Computed values

Q: What does GGA-PBEsol give for a Ge-for-Pb substitution (3-fold site) in Pb3O4 (space group P4_2/mbc, no. 135) (1 of 12 replaced)?
A: The substitution energy E_sub is -0.11 eV.

Task: estimate the r2SCAN meta-GGA result for a neutral vacancy on the H sublattice in elpasolite K2LiAlH6 (40-site supercell).
Answer: mean outward displacement of first-shell atoms from the defect site 0.025 Å and displacement d_max of the most displaced host atom 0.086 Å

Q: What does optB86b-vdW give for a Sn-for-Nb substitution in TiTa4NbC6 (space group Pmm2, no. 25) (1 of 4 replaced)?
A: The average DOS within approximately ±0.4 eV of the Fermi level is 0.319 states/eV per atom.

Q: What does PBE0 give for Si substituting for Al (site 6 of 6) in GaAl6P2As5 (space group R3m) (1 in 18) (remark: doubtful: the k-mesh, or the interpolation on it, may be too coarse)?
A: The computed widest DOS gap near the Fermi level EF is 1.600 eV, the net spin magnetisation per cell is 1 Bohr magnetons and the highest spin moment of any atom is 0.097 Bohr magnetons.

Q: What does GGA-PBEsol give for a Fe-for-Ir substitution in TiIrCoAl (space group F-43m, no. 216) (1 of 8 replaced) (remark: doubtful: the average over energy may be far from the value at the Fermi level itself, and can even change the other way)?
A: The spin polarization near the Fermi level is 47.39 %.

Task: estimate the SOGGA result for In3As2Sb (space group Pmm2, no. 25).
Answer: computed energy gap between occupied and unoccupied states 0.000 eV

Task: estimate the OFR2 result for Ta substituting for Nb (5-fold site) in Hf2Nb2CN2 (space group Imm2) (25% Ta).
Answer: average DOS within approximately ±0.4 eV of the Fermi level 0.410 states/eV per atom

Task: estimate the TASK result for a Ga-for-Sn substitution in La2SnO5 (space group Pbam, no. 55) (1 of 4 replaced).
Answer: net spin magnetisation per cell 1 Bohr magnetons and highest spin moment of any atom 0.215 Bohr magnetons

Task: estimate the HSE06 hybrid DFT result for YScO3 (space group Pnma, no. 62).
Answer: computed lowest direct bandgap 6.373 eV

Q: What does OFR2 give for a C-for-N substitution (next to 3 Hf and 3 Sc) in Sc2HfN3 (space group P-3m1, no. 164) (1 of 12 replaced)?
A: The average DOS within approximately ±0.4 eV of the Fermi level is 0.159 states/eV per atom.

Task: estimate the MACE-MPA-0 (machine-learned potential) result for Tl substituting for In (site 1 of 2) in Mg12AuIn3 (space group P4/mmm) (1 in 6).
Answer: substitution energy E_sub 0.17 eV

Task: estimate the DFT-LDA result for NaIO3 (space group Pnma, no. 62) (remark: doubtful: it includes the strain energy of another functional's geometry).
Answer: E_f -1.08 eV atom⁻¹
As measured, NaIO3 (Pnma) has a formation enthalpy of -481.8 kJ/mol (298.15 K, National Bureau of Standards evaluation of thermochemical measurements).

Q: What does r2SCAN+SOC give for the (010) facet of Sc2Pt2Ga3Al (space group Cm, no. 8) (6.3 Å thick film)?
A: The average DOS within approximately ±0.2 eV of the Fermi level is 0.646 states/eV per atom.

Task: estimate the r2SCAN meta-GGA result for PtCu2Ni4 (space group P-1).
Answer: net spin moment 0.41 μ_B/atom

Q: What does r2SCAN meta-GGA give for the (11-20) facet of Ga3NPSb (space group P3m1, no. 156) (3.7 Å thick film)?
A: The γ_surf is 0.14 J m-2.

Task: estimate the r2SCAN meta-GGA result for Ta3VPt4 (space group Fmm2, no. 42).
Answer: E_f -0.68 eV atom⁻¹